{"compound": "B2Se3", "space_group": "Pnma", "method": "r²SCAN+rVV10", "atomic volume [Å³/atom]": 24.4}
{"compound": "CoFeVO4", "space_group": "Imma", "method": "r2SCAN meta-GGA", "atomic volume [Å³/atom]": 10.4}
{"compound": "GdPtGa", "space_group": "Pnma", "method": "r2SCAN meta-GGA", "atomic volume [Å³/atom]": 19.8}
{"compound": "Li4CoMn2N3", "space_group": "C2", "method": "r²SCAN+rVV10", "atomic volume [Å³/atom]": 12.0}
{"compound": "Hf9Mo3Re2", "space_group": "P6_3/mmc", "method": "r2SCAN meta-GGA", "atomic volume [Å³/atom]": 19.8}
{"compound": "CeTcAl2", "space_group": "Cmcm", "method": "GGA-PBE", "atomic volume [Å³/atom]": 19.3}
{"compound": "CoFe2CrO6", "space_group": "R3", "method": "r²SCAN+U", "atomic volume [Å³/atom]": 9.6}
{"compound": "BaSc2S4", "space_group": "Cmcm", "method": "r²SCAN+rVV10", "atomic volume [Å³/atom]": 22.6}
{"compound": "BaAuAl3", "space_group": "I4mm", "method": "GGA-PBE", "atomic volume [Å³/atom]": 23.2}
{"compound": "AlBr3", "space_group": "P2_1/c", "expt.": "volume = 33.86 Å³/atom (diffraction)", "method": "r2SCAN meta-GGA", "atomic volume [Å³/atom]": 35.5}
{"compound": "CsLaMgF6", "space_group": "F-43m", "method": "HSE06 hybrid DFT", "atomic volume [Å³/atom]": 18.6}
{"compound": "TlBiOF2", "space_group": "P4/nmm", "method": "optB86b-vdW", "atomic volume [Å³/atom]": 18.9}